First-principles data

| Compound | Space group | Case | Theory | Result | experiment |
|---|---|---|---|---|---|
| graphite (C) | P63/mmc | +1% biaxial strain in the (0001) plane | GFN1-xTB (tight binding) | mean atomic volume 9 Å^3/atom | unstrained C (P63/mmc): volume 8.82 Å³/atom (diffraction) |
| SnSi3 | P3m1 | -1.6% biaxial strain in the (0001) plane | vdW-DF-cx | total energy per atom referenced to zero strain 6.699 meV per atom; half-trace of the in-plane stress tensor (compression negative) -2.781 GPa | - |
| CaCu5 | P6/mmm | at the lattice parameters of SrCu5 | DFT-PBEsol | wavenumber of the lowest-lying optical phonon at the Brillouin zone centre (negative if imaginary) 98.89 cm-1 | - |
| YPd2Sn | Fm-3m | - | DFT-PBEsol | formation energy from the elements -0.9 eV/atom | - |
| Na4Mg3ZnAs4 | I-42m | - | PET-OMAD-S (machine-learned potential) | transverse sound velocity vt of the polycrystalline aggregate 2.435 km s⁻¹; Debye temperature from elastic wave velocities 287.3 K | - |
| RhIrAl2 | P4/mmm | - | DFT-PBEsol | incompressibility 230 GPa | - |
| B2 VRu | - | - | DFT (LDA) | mean atomic volume 13 Å^3/atom | volume 13.37 Å³/atom (diffraction) |
| CuAl | P2/m | - | DFT-PBEsol | incompressibility 121 GPa | - |